Calculated properties

In the lab, unstrained MgGeO3 (R-3) shows a volume of 9.67 Å³/atom (diffraction). PET-OMat-S (machine-learned potential) predicts that ilmenite-type magnesium metagermanate (uniaxially strained by +0.5% along [0001]) has a volume of 10.1 Å³/atom.

DFT-r2SCAN predicts that rhombohedral SrB2SiO6 in R-3, no. 148 has a volume of 10.2 Å³/atom.

DFT-PBEsol predicts that trigonal CsSnGaCl6 in P312, no. 149 has a volume of 33.8 Å³/atom.

In the lab, unstrained NiSi (Pnma) shows a volume of 12.15 Å³/atom (diffraction). HSE12 predicts that MnP-type nickel monosilicide (uniaxially strained by +2% along [100]) has a volume of 11.8 Å³/atom.

PET-OMAD-S (machine-learned potential) gives tetragonal CuSc2AsS2 in I-4m2, no. 119 a volume of 22.4 Å³/atom.

BEEF-vdW gives monoclinic MoNbRuCu in P2/m, no. 10 a volume of 15.0 Å³/atom.

BEEF-vdW gives tetragonal TiWCu in P4/nmm, no. 129 ((110) plane strained biaxially by +1.2%) a volume of 15.2 Å³/atom.

rSCAN predicts that tetragonal Y2CoPdC in P4/mmm, no. 123 has a volume of 17.6 Å³/atom.

DFT (LDA) gives Sn3Si7 in I-4m2 (-1.5% biaxial strain in the (001) plane) a volume of 23.0 Å³/atom.

PET-OMAD-S (machine-learned potential) gives cubic Hf2MoAg in Fm-3m, no. 225 a volume of 18.1 Å³/atom.

vdW-DF-cx gives tetragonal Ga3PAs2 in I-4m2, no. 119 a volume of 22.6 Å³/atom.

DFT-r2SCAN gives rhombohedral Ba3Ca3BiSb2H3 in R32, no. 155 a volume of 28.9 Å³/atom.

r2SCAN+D3(BJ) gives monoclinic I2Br in C2, no. 5 (uniaxially strained by +2% along [010]) a volume of 40.8 Å³/atom.

DFT-PBEsol predicts that tetragonal LaRh2Ge2 in I4/mmm, no. 139 has a volume of 18.2 Å³/atom.

vdW-DF3-opt1 gives cubic LiHfRhPb in F-43m, no. 216 a volume of 17.0 Å³/atom.

optB86b-vdW predicts that tetragonal ZrNbGe2Sb2 in P4mm, no. 99 has a volume of 20.2 Å³/atom.